Experiment gives unstrained TiN (rock-salt (B1), Fm-3m) a band gap of 0 eV (a metal, no gap). GGA-PBEsol gives rock-salt TiN in Fm-3m (+1.5% biaxial strain in the (001) plane, other dimensions held) a theoretical bandgap energy of 0.00 eV.
MS2 gives Pt2Ni2GeSi3 in Pm a theoretical bandgap energy of 0.00 eV.
LAK gives WMoN2 in P-3m1 (+2% biaxial strain in the (10-10) plane) a theoretical bandgap energy of 0.00 eV.
GGA-PBE gives WCu in R-3m, #166 (-1.5% isotropic strain within the (0001) plane) a theoretical bandgap energy of 0.00 eV.
GW (G0W0 from PBE) gives BeHgS2 in R3m a theoretical bandgap energy of 1.61 eV.
HSE predicts that Cs2NaFeF6 in Fm-3m, #225 has a theoretical bandgap energy of 5.16 eV.
HSE gives In6As in R-3m, #166 a theoretical bandgap energy of 0.00 eV.
HSE06@PBE predicts that MgZn2Te3 in P3m1, #156 (under 2 GPa pressure) has a theoretical bandgap energy of 2.21 eV.
LDA gives HCoSe2 in Cmcm, #63 a theoretical bandgap energy of 0.00 eV.
GW (G0W0 from PBEsol) gives GaAl2P3 in I-4m2, #119 (-2% isotropic strain within the (100) plane) a theoretical bandgap energy of 1.93 eV.
r²SCAN+D3(BJ) predicts that CdHgTe2 in P3m1, #156 has a theoretical bandgap energy of 0.22 eV.
Experimentally, unstrained Sn3SSe5 (alloy, P-3m1) has an optical gap of 1.41 eV (300 K, piezoreflectance). PBE+D3(BJ) gives Sn3SSe5 in P3m1, #156 ((0001) biaxial strain, ε∥ = +2%, ε⊥ = 0) a theoretical bandgap energy of 0.43 eV.
LDA gives spinel ZnIn2O4 in Fd-3m, #227 a theoretical bandgap energy of 1.08 eV.
In the lab, SiC (4H, P63mc) shows a band gap of 3.25 eV (298 K). HSE predicts that SiC in P3m1, #156 has a theoretical bandgap energy of 2.69 eV.
optB88-vdW predicts that PtSSe in C2/m, #12 ((010) biaxial strain, ε∥ = +4.5%, ε⊥ = 0) has a theoretical bandgap energy of 0.20 eV.
In the lab, AgBr (Fm-3m) at ambient pressure shows a band gap of 2.5 eV (powder, UV-vis diffuse reflectance). LDA predicts that rock-salt AgBr in Fm-3m (at 6 GPa) has a theoretical bandgap energy of 0.38 eV.
GLLB-SC predicts that GaAl2PAs2 in P3m1, #156 has a theoretical bandgap energy of 2.22 eV.
Experiment gives unstrained SrTiO3 (Pm-3m) a band gap of 3.2 eV (298 K). GGA-PBE gives cubic SrTiO3 (+1% isotropic strain within the (110) plane) a theoretical bandgap energy of 1.73 eV.
GGA-PBEsol predicts that a 2D sheet of Cr2IBr5 (biaxial in-plane strain ε = -2%) has a theoretical bandgap energy of 1.40 eV.
In the lab, GaN (F-43m) shows a band gap of 3.3 eV (cubic). HSE06@PBE gives zinc blende GaN a theoretical bandgap energy of 2.91 eV.
GGA-PBEsol predicts that In2AlBN4 in Cm, #8 has a theoretical bandgap energy of 0.66 eV.
LDA gives Ge2Ga2O5 in P-3m1, #164 a theoretical bandgap energy of 0.67 eV.
HSE gives ZnAl2O4 in Fd-3m, #227 (with the lattice vectors of ZnGa2O4) a theoretical bandgap energy of 5.14 eV.
r²SCAN+rVV10 gives Pb2O3 in Cmcm, #63 a theoretical bandgap energy of 1.08 eV.